| Compound | Symmetry | Case | Functional | Remark | Result | experimental value |
|---|---|---|---|---|---|---|
| ZrPtS2Se2 | - | nanosheet, uniaxial strain of +3% parallel to the shortest primitive vector | r2SCAN | doubtful | ionization potential 6.16 eV | - |
| Ge2C3 | R3m | on the lattice of Si2C3 | rVV10 | - | mean distance to the nearest neighbour 1.770 Å; mean distance from the Ge site to its first shell of neighbours 1.960 Å | - |
| BAl2As2Sb | #44 | - | PBEsol | - | formation energy -0.09 eV per atom | - |
| Zr3Si3N8 | #174 | - | HSE06@PBE | - | calculated band gap 3.32 eV | - |
| Ge4SeSTe2 | #10 | - | MACE-MPA-0 (machine-learned potential) | without LO-TO splitting | highest zone-center phonon frequency 176 cm⁻¹ | - |
| MnSnN2 | #156 | (0001) biaxial strain, ε = +0.75% | rev-vdW-DF2 | - | net magnetic moment 0.60 μB per atom | - |
| Bi2TiAlO6 | P4/mmm | - | PW91 | - | calculated band gap 0.00 eV | - |
| NiAg2 | #71 | - | EAM (force field) | - | volume 15.4 Å³ per atom | - |
| epsilon-molybdenum trioxide | - | - | LDA | - | volume 11.9 Å³ per atom | MoO3 (Pnma): volume 12.68 Å³/atom (diffraction) |
| FePdAs2Se2 | #4 | shear strain of +4.5% between the [100] and [010] directions | PBEsol | - | mean distance to the nearest neighbour 2.349 Å; shortest distance from Se to its first shell of neighbours 2.319 Å; longest distance from Se to its first shell of neighbours 2.584 Å | - |
| CaZn2Ga2 | #129 | - | PET-OMAD-S (machine-learned potential) | - | shear modulus (Hill average) 30.88 GPa; Young's modulus (Hill average) 79.07 GPa; elastic constant C11 91.27 GPa; elastic constant C12 31.73 GPa; elastic constant C13 50.20 GPa; elastic constant C33 98.38 GPa | - |
| Ag2TaNbO6 | #123 | - | PBE | - | lowest optical phonon at the zone centre (negative if imaginary) -170.3 cm⁻¹ | - |
| ordered Na0.25Li0.75H | #47 | (100) biaxial strain, ε = +1.5% | PBE | - | volume 9.9 Å³ per atom | - |
| IrCuAl2 | #123 | at p = 8 GPa | PBE | - | volume 12.9 Å³ per atom | - |
| MgCdNiF6 | #163 | - | PBE+U | - | net magnetic moment 0.22 μB per atom | - |
| ordered Sn0.75Si0.25 | #160 | - | GFN1-xTB (tight binding) | - | volume 30.7 Å³ per atom | - |
| KI | Fm-3m | - | PBEsol | - | mean electronic relative permittivity 2.950; long-wavelength refractive index (mean over directions) 1.718; birefringence (extraordinary less ordinary index) 0.000 | electronic permittivity 2.62, refractive index 1.6201 (at 10020 nm, 298 K) |
| Mg2AsH | #123 | - | PBE | - | lowest optical phonon at the zone centre (negative if imaginary) 106.3 cm⁻¹ | - |
| MnFePdNi5 | #38 | under uniaxial strain of -2.4% in the [010] direction | PBE | - | calculated band gap 0.00 eV | - |
| NaLiNb2S6 | #146 | - | PBEsol | - | formation energy -1.02 eV per atom | - |
| Pb3HfTi2O9 | #25 | - | PBE | doubtful | mean distance from the Hf site to its 5 nearest neighbours 2.047 Å | - |
| HgPBr | #8 | (001) biaxial strain, ε = -0.75% | LDA | - | volume 25.2 Å³ per atom | - |
| BaSrHf2O6 | #123 | - | PBEsol | - | calculated smallest direct gap 3.660 eV | - |
| IrPdGeSi | Pm | +2.4% biaxial strain in the (100) plane | LDA | - | density of states within about 0.2 eV of the Fermi level 0.165 states/eV per atom; mean in-plane stress, positive in tension 7.118 GPa | - |